| crystal | symmetry | case | theory | remark | highest-frequency Γ mode without LO–TO splitting [1/cm] | lab value |
|---|---|---|---|---|---|---|
| rhombohedral GaLuO<sub>3</sub> | #155 | - | PBE | without LO-TO splitting | 603 | - |
| rhombohedral LiBiO<sub>3</sub> | #167 | - | LDA | without LO-TO splitting | 612 | - |
| hexagonal β-CuCNS | - | - | r²SCAN | without LO-TO splitting | 2237 | CuCNS (3-layer polytype, R3m): highest zone-centre phonon = 2173 cm⁻¹ (powder, Raman) |
| HfN | Fm-3m | at 9 GPa | PET-OMat-S (machine-learned potential) | without LO-TO splitting | 508 | - |
| tetragonal Tl<sub>2</sub>ClBr | #123 | - | LDA | without LO-TO splitting | 92 | - |
| Pb3ZnTe4 | R-3m | - | GFN1-xTB (tight binding) | without LO-TO splitting | 164 | - |
| cubic Al<sub>3</sub>InN<sub>4</sub> | #215 | at 4.5 gigapascals | PET-MAD-S 1.6 (machine-learned potential) | without LO-TO splitting | 722 | - |
| orthorhombic W<sub>2</sub>CrReO<sub>12</sub> | #44 | - | PET-OMat-S (machine-learned potential) | without LO-TO splitting | 1000 | - |
| chalcopyrite AgGaS2 | I-42d | - | CHGNet 0.3.0 (machine-learned potential) | without LO-TO splitting | 272 | highest zone-centre phonon = 368 cm⁻¹ (a transverse E mode) |
| cubic SiTi | #225 | -1% biaxial strain parallel to (001) | r²SCAN | without LO-TO splitting | 417 | - |
| Fe2Pt3Pd3 | P4mm | - | EAM (force field) | without LO-TO splitting | 224 | - |
| CsRbCl2 | P4/mmm | - | SevenNet-l3i5+D3(BJ) (machine-learned potential) | without LO-TO splitting | 131 | - |
| trigonal ScLaAl<sub>2</sub>O<sub>6</sub> | #164 | - | MACE-MPA-0 (machine-learned potential) | without LO-TO splitting | 786 | - |
| tetragonal TaWAl<sub>6</sub> | #123 | - | PBEsol | without LO-TO splitting | 370 | - |
| orthorhombic Ta<sub>3</sub>Nb<sub>3</sub>Sb<sub>2</sub> | #25 | - | PET-OMat-S (machine-learned potential) | without LO-TO splitting | 224 | - |
| rock-salt YSb | #225 | - | MACE-MPA-0 (machine-learned potential) | without LO-TO splitting | 145 | - |
| trigonal Al<sub>2</sub>SeS | #164 | same cell size and shape as Ga<sub>2</sub>SeS | PBE+D3(BJ) | without LO-TO splitting | 473 | - |
| Hf3ZrO8 | P-42m | - | BLYP | without LO-TO splitting | 697 | - |
| Fe2PdNi | Pmm2 | - | EAM (force field) | without LO-TO splitting | 253 | - |
| hexagonal Zn<sub>5</sub>C<sub>2</sub>Te | #189 | -1% biaxial strain parallel to (0001) | PBE | without LO-TO splitting | 758 | - |
| fluorite-type NiSi<sub>2</sub> | - | - | GFN1-xTB (tight binding) | without LO-TO splitting | 185 | - |
| hcp Co | #194 | - | PBE | without LO-TO splitting | 266 | - |
| rock-salt ZrN | - | - | r²SCAN | without LO-TO splitting | 489 | - |
| rhombohedral Pb<sub>2</sub>ZrTiO<sub>6</sub> | #160 | - | PBEsol | without LO-TO splitting | 797 | - |
| orthorhombic CuIrAl | #47 | - | PBE | without LO-TO splitting | 396 | - |
| gray antimony (Sb) | - | +2.4% biaxial strain parallel to (0001) | PBE | without LO-TO splitting | 135 | Sb (R-3m): highest zone-centre phonon = 150 cm⁻¹ (at room temperature, by Raman spectroscopy, on crystalline antimony of 99.999% purity) |
| tetragonal CaCdF<sub>4</sub> | #123 | - | PBEsol | without LO-TO splitting | 389 | - |
| rhombohedral Sc<sub>2</sub>Se<sub>2</sub>Te | #160 | -1.5% biaxial strain parallel to (0001) | MACE-MPA-0+D3(BJ) (machine-learned potential) | without LO-TO splitting | 275 | - |
| K2Be2AsBi | P-6m2 | - | PET-OMAD-S (machine-learned potential) | without LO-TO splitting | 549 | - |
| orthorhombic Si<sub>2</sub>GeSn | #25 | +2% biaxial strain parallel to (001) | LDA | without LO-TO splitting | 435 | - |
| tetragonal Sr<sub>2</sub>PbSnO<sub>6</sub> | #123 | - | SevenNet-0 (machine-learned potential) | without LO-TO splitting | 684 | - |
| orthorhombic Al<sub>3</sub>PAs<sub>2</sub> | #44 | -1% strain applied along the [010] axis | PBEsol | without LO-TO splitting | 421 | - |